{"formula": "rhombohedral Ti3CuAg2S8", "sg": "R-3m", "xc": "N12", "V/N [Å³ per atom]": 18.6}
{"formula": "Zr5Fe4Co", "sg": "P4/mmm", "xc": "EAM (force field)", "V/N [Å³ per atom]": 15.7}
{"formula": "tetragonal W2Pt6Cu3Ag", "sg": "I4mm", "xc": "PBEsol", "V/N [Å³ per atom]": 14.3}
{"formula": "orthorhombic LaYSc2O6", "sg": "Pmn2_1", "xc": "PBEsol", "V/N [Å³ per atom]": 12.6}
{"formula": "PdNiGeSi", "sg": "Pmn21", "xc": "r2SCAN", "V/N [Å³ per atom]": 14.1}
{"formula": "orthorhombic Sr3LaRuZnO8", "sg": "Amm2", "xc": "PBEsol", "V/N [Å³ per atom]": 13.6}
{"formula": "AlGaS2F2", "sg": "Pm", "xc": "PET-MAD-S 1.6+D3(BJ) (machine-learned potential)", "V/N [Å³ per atom]": 18.9}
{"formula": "monoclinic Ga2Al10AsP7Sb4", "sg": "Cm", "xc": "PET-MAD-S 1.6 (machine-learned potential)", "V/N [Å³ per atom]": 23.5}
{"formula": "BaNiZnAs2", "sg": "I-4m2", "xc": "SevenNet-l3i5 (machine-learned potential)", "V/N [Å³ per atom]": 21.4}
{"formula": "Sr6LiMgIn4", "sg": "C2/m", "xc": "HSE03", "V/N [Å³ per atom]": 34.8}
{"formula": "trigonal SrAl2Ge2O8", "sg": "P-3", "xc": "rigid-ion Morse (force field)", "V/N [Å³ per atom]": 14.4}
{"formula": "tetragonal TiTaMoAl", "sg": "P4mm", "xc": "PBEsol", "V/N [Å³ per atom]": 16.1}
{"formula": "orthorhombic Cd2Sn2As3P", "sg": "Fmm2", "xc": "PBEsol", "V/N [Å³ per atom]": 27.1}
{"formula": "monoclinic Co3Ni2AgAl15", "sg": "Cm", "xc": "EAM (force field)", "remark": "doubtful: it relaxed to a cell whose proportions differ from the given one's by over 8%", "V/N [Å³ per atom]": 15.3}
{"formula": "La3NbO7", "sg": "Cmcm", "xc": "PBEsol", "V/N [Å³ per atom]": 14.6, "experiment": "volume 15.01 Å³/atom (diffraction)"}
{"formula": "tetragonal CsNa2TaS4", "sg": "I-42m", "xc": "MACE-MPA-0 (machine-learned potential)", "V/N [Å³ per atom]": 30.7}
{"formula": "hexagonal Y2ZrIr3", "sg": "P6_3/mmc", "xc": "PET-OMat-S (machine-learned potential)", "V/N [Å³ per atom]": 19.6}
{"formula": "CdMg2HgS3Se", "sg": "Amm2", "xc": "r2SCAN", "V/N [Å³ per atom]": 25.0}
{"formula": "monoclinic Ir2O2F3", "sg": "C2/c", "xc": "r2SCAN", "V/N [Å³ per atom]": 11.3}
{"formula": "orthorhombic HfNb2TiO8", "sg": "Imm2", "xc": "MACE-MPA-0 (machine-learned potential)", "V/N [Å³ per atom]": 12.1}
{"formula": "monoclinic Ba3Ag2Sn2", "sg": "C2/m", "xc": "PBEsol", "V/N [Å³ per atom]": 33.9}
{"formula": "V12Ir3Rh", "sg": "Fm-3", "xc": "r2SCAN", "V/N [Å³ per atom]": 13.5}
{"formula": "CoPdNi4", "sg": "P4mm", "xc": "HSE06", "remark": "doubtful: the cell isn't fully relaxed", "V/N [Å³ per atom]": 12.3}
{"formula": "orthorhombic Cu3SbTe4", "sg": "Fmm2", "xc": "PBEsol", "V/N [Å³ per atom]": 27.1}